ordered W0.5Mo0.5SSe [P-6m2] by DFT (LDA) → volume per atom 18.1 Å3/atom
cubic gallium nitride by GFN1-xTB (tight binding) → volume per atom 12.9 Å3/atom; vs experiment: GaN (P63mc): volume 11.52 Å³/atom (diffraction)
ordered In1.5Al0.5O3 [R3] by DFT-r2SCAN → volume per atom 11.5 Å3/atom
Hf2Ti6CN3 [C2/m], ε_[100] = -3%, uniaxial by DFT-r2SCAN → volume per atom 13.2 Å3/atom
Li2VO2 [C2/m] by CHGNet 0.3.0 (machine-learned potential) (remark: doubtful) → volume per atom 9.3 Å3/atom
orthorhombic calcium fluoride by vdW-DF → volume per atom 13.2 Å3/atom; vs experiment: CaF2 (Fm-3m): volume 13.50 Å³/atom (100 K, diffraction)
ordered Sn0.125Si0.875 [P-43m] by GFN1-xTB (tight binding) → volume per atom 23.0 Å3/atom
ordered MgSn0.5Si0.5O3 [R3] by DFT-r2SCAN → volume per atom 9.9 Å3/atom
Pt2GeSi [Pmc21] by DFT-PBE → volume per atom 16.3 Å3/atom
Heusler LiPd2Ge [Fm-3m] by PW91 → volume per atom 14.3 Å3/atom
P-gold(I) bromide by PBE+D3 → volume per atom 27.1 Å3/atom; vs experiment: volume 28.02 Å³/atom (diffraction)
AlB3N2As2 [P3m1] by r2SCAN+rVV10 → volume per atom 12.0 Å3/atom
Sr3Ru2MnO9 [P63mc] by PBE+U → volume per atom 13.0 Å3/atom
ordered In0.75Ga0.25Sb0.25As0.75 [Pm], (001) in-plane biaxial strain of -0.75% by WC → volume per atom 27.9 Å3/atom
MgCd2PAs [P3m1], ε_[11-20] = +1.2%, uniaxial by DFT-PBEsol → volume per atom 21.0 Å3/atom
bismuth antimonate [P-4m2] by DFT-r2SCAN → volume per atom 12.8 Å3/atom; vs experiment: BiSbO4 (C2/c): volume 12.86 Å³/atom (293 K, diffraction)